Computed values

At the r²SCAN level, ZrHfCo4Si4 (space group P4/mmm) (+2.4% strain applied along the [110] axis) shows a volume per atom of 13.3 Å^3/atom.

Measurements on Ag2O (Pn-3m) find a volume of 17.98 Å³/atom (diffraction). At the PBEsol level, hexagonal argentous oxide shows a volume per atom of 13.9 Å^3/atom.

According to r²SCAN, Zn2SiGeN4 (space group Pc) has a volume per atom of 10.8 Å^3/atom.

At the PBE level, ScGa2AlO6 (space group R3) shows a volume per atom of 10.2 Å^3/atom.

As measured, HfO2 (P21/c) has a volume of 11.53 Å³/atom (diffraction). According to PBEsol, rutile hafnium dioxide has a volume per atom of 12.6 Å^3/atom.

At the PBE+D3(BJ) level, NbMo2TiS8 (space group P3m1) (-3% strain applied along the [1-100] axis) shows a volume per atom of 17.5 Å^3/atom.

As measured, LiAg (Pm-3m) has a volume of 15.90 Å³/atom (diffraction). According to PBEsol, CsCl-type LiAg (space group Pm-3m) has a volume per atom of 15.0 Å^3/atom.

At the PBE+U level, Hf2CoNaF11 (space group C2/m) shows a volume per atom of 14.5 Å^3/atom.